DFT results

alpha-lead orthovanadate
functional: r²SCAN+U
volume per atom: 15 Å^3/atom
experimental value: Pb3V2O8 (R-3m): volume 16.27 Å³/atom (diffraction)

Cu3In7 (Im-3m)
functional: r2SCAN
density: 7.89 g/cm^3
formation energy ΔE_cp relative to the most competing phases: 67 meV atom⁻¹
energy of cohesion: 2.85 eV per atom
N(E_F): 0.37 per eV per atom

BiAsO3 (Cc)
functional: a fit to the RPA's screening (on r²SCAN's bands)
screening parameter μ: 1.31 Å⁻¹

ReAsSe (110) surface (No. 31)
functional: r²SCAN+rVV10
E_surf: 1.4 J/m^2

YSb3Te7Se2 (No. 20)
functional: r2SCAN
shear modulus G: 14 GPa
elastic modulus: 35 GPa

SmHfZr4GeNbO16 (21-1) surface (No. 3)
functional: r2SCAN
E_surf: 0.8 J/m^2

Ga2ZnTe2Se2 (101) surface (No. 5)
functional: r²SCAN+rVV10
remark: may be polar
E_surf: 0.6 J/m^2

ZnCdS2 (No. 115)
functional: r2SCAN
theoretical band gap: 1.9 eV

Pt3SrO4 (No. 223)
functional: r2SCAN
density: 12.08 g/cm^3
formation energy ΔE_cp relative to the most competing phases: 54 meV atom⁻¹
energy of cohesion: 4.99 eV per atom
N(E_F): 0.13 per eV per atom

Ti4AlSi2N8 (No. 160)
functional: r²SCAN, for the best-conducting or the mean polarisation
energy ħω_pl of the lowest plasma resonance (highest-conductivity or mean polarisation): 1.90 eV

SnSr3S (No. 62)
functional: r2SCAN
density: 3.86 g/cm^3
formation energy ΔE_cp relative to the most competing phases: 49 meV atom⁻¹
energy of cohesion: 3.71 eV per atom

HgMgNa3SbO6 (No. 5)
functional: r2SCAN
shear modulus G: 49 GPa
elastic modulus: 125 GPa

Nb2Ti3CN4 (No. 164)
functional: r2SCAN
volume per atom: 10 Å^3/atom

SrGa2O4 (Pmmn)
functional: r2SCAN
density: 5.45 g/cm^3
formation energy ΔE_cp relative to the most competing phases: 54 meV atom⁻¹
energy of cohesion: 5.06 eV per atom

Al4As2S3 (No. 29)
functional: HSE06
theoretical smallest direct band-gap energy E_g,dir: 3.31 eV

La2Ir2O7 (Fd-3m), double counting: following, bands: r2scan, kelvin: 600
functional: r²SCAN+DMFT at 600 K, paramagnetic, with an assumed rate for phonons
remark: with mostly assumed scattering
DMFT-calculated specific electrical resistance at 600 K: 421 micro-ohm cm